Calculated properties

Calculations on pyrite palladium pernitride (110) (Pa-3, cubic) (3.4 Å film) with hybrid DFT (HSE06) yield a computed smallest direct gap of 1.406 eV.
With HISS, we obtain for rhombohedral KBr3 (potassium tribromide) (R-3m, rhombohedral) a computed smallest direct gap of 4.048 eV.
With HISS, we obtain for monoclinic ordered In0.4Al0.6P0.4As0.6 (C2, monoclinic) a computed smallest direct gap of 2.610 eV and a hole mass (harmonic mean over directions) of 0.278 m_e.
Calculations on monoclinic RbO2F2 (010) (C2/m, monoclinic) (8.8 Å film) with hybrid DFT (HSE06) yield a computed smallest direct gap of 1.922 eV.
With WC, we obtain for the (100) surface of InAl2As3 (Cmc21) (12.3 Å film) a computed smallest direct gap of 1.602 eV.
Calculations on BaSrNCl (R3m) with DFT (PBEsol) yield a computed smallest direct gap of 1.465 eV.
Calculations on monoclinic SrGeSe3 (001) (C2/m, monoclinic) (9.4 Å film) with hybrid DFT (HSE06) yield a computed smallest direct gap of 2.665 eV.
Calculations on the (001) surface of PtGeTe (P213) (9.4 Å film) with DFT (PBEsol) (remark: doubtful: the gap is so narrow that the bands may be crossed or inverted) yield a computed smallest direct gap of 0.192 eV.
Calculations on tetragonal Rb2Cs2OAt2 (100) (I4/mmm, tetragonal) (8.5 Å film) with hybrid DFT (HSE06) yield a computed smallest direct gap of 1.539 eV.
Calculations on orthorhombic Ga3PAs2 (Cmc21, orthorhombic) with hybrid DFT (HSE06) yield a computed smallest direct gap of 1.535 eV.
When bulk In2O3 (cubic, Ia-3) is measured, the band gap is 2.8 eV (direct). With HISS, we obtain for corundum-type indium(III) oxide (11-20) (R-3c, rhombohedral) (8.3 Å film) a computed smallest direct gap of 2.922 eV.
Calculations on orthorhombic AlGaBAs3 (100) (Imm2, orthorhombic) (11.3 Å film) with HSE03 yield a computed smallest direct gap of 1.149 eV.
With rev-vdW-DF2, we obtain for a 2D sheet of monoclinic MoWSnS6 (Cm, monoclinic) (2 layers) a computed smallest direct gap of 0.548 eV.
Calculations on a 2D sheet of monoclinic ordered Hf0.6Zr0.4S1.6Te0.4 (Cm, monoclinic) (2 layers) with HSE12 yield a computed smallest direct gap of 0.915 eV.
Calculations on monoclinic ordered In0.5Ga0.5S0.75Se0.25 (Cm, monoclinic) with HSE06@PBE yield a computed smallest direct gap of 1.740 eV.
With r2SCAN+SOC, we obtain for trigonal Th2N2Se (P-3m1, trigonal) a computed smallest direct gap of 1.887 eV.
Calculations on tetragonal ordered InP0.8As0.2 (100) (I-4, tetragonal) (9.3 Å film) with AM05 yield a computed smallest direct gap of 1.079 eV.
With DFT (r2SCAN), we obtain for the (100) surface of tetragonal Ag3AsS4 (silver thioarsenate) (I-42m, tetragonal) (14.1 Å film) a computed smallest direct gap of 1.175 eV.
With TASK, we obtain for the (11-20) surface of InAl2NAs2 (P3m1) (3.9 Å film) a computed smallest direct gap of 2.820 eV.
With hybrid DFT (HSE06), we obtain for monoclinic In5N2As2Sb (010) (Cm, monoclinic) (8.0 Å film) a computed smallest direct gap of 1.155 eV.
When YTaN2O (alloy, Pnma) is measured, the band gap is 2.1 eV (diffuse reflectance). Calculations on YTaN2O (Pnma) with DFT (PBEsol) yield a computed smallest direct gap of 1.107 eV.
Calculations on tetragonal TiRb2Cl4Br2 (100) (I4/mmm, tetragonal) (3.6 Å film) with hybrid DFT (HSE06) yield a computed smallest direct gap of 3.308 eV.
Calculations on Cs2AgVS4 (Fddd) with HISS yield a computed smallest direct gap of 3.022 eV.
Calculations on trigonal Cu2MgCaP2 (11-20) (P-3m1, trigonal) (3.9 Å film) with r2SCAN+D4 yield a computed smallest direct gap of 0.539 eV.
Calculations on a 2D sheet of rhombohedral BiScTe3 (R3m, rhombohedral) (1 layer) with r2SCAN+D3(BJ) yield a computed smallest direct gap of 1.603 eV.
Calculations on tetragonal CsCl2 (I4/mmm, tetragonal) with DFT (r2SCAN) yield a computed smallest direct gap of 2.690 eV.
With DFT-LDA, we obtain for a 2D sheet of monoclinic AlB3N2P2 (Cm, monoclinic) (2 layers) a computed smallest direct gap of 2.070 eV.
With hybrid DFT (HSE06), we obtain for monoclinic ZnHgCdSe3 (010) (Cm, monoclinic) (4.2 Å film) a computed smallest direct gap of 2.560 eV.
Calculations on monoclinic CuScBaSe3 (P21/m, monoclinic) with DFT (PBEsol) yield a computed smallest direct gap of 0.338 eV.
With hybrid DFT (HSE06), we obtain for trigonal IrCuK2H6 (11-20) (P-3m1, trigonal) (8.4 Å film) a computed smallest direct gap of 2.608 eV.
With vdW-DF3-opt1, we obtain for the (100) surface of orthorhombic Pb3O4 (lead(II,IV) oxide) (Pbam, orthorhombic) (17.0 Å film) a computed smallest direct gap of 1.597 eV.
Calculations on the (11-20) surface of ZnIn4P4S (R3m) (4.1 Å film) with hybrid DFT (HSE06) yield a computed smallest direct gap of 2.557 eV.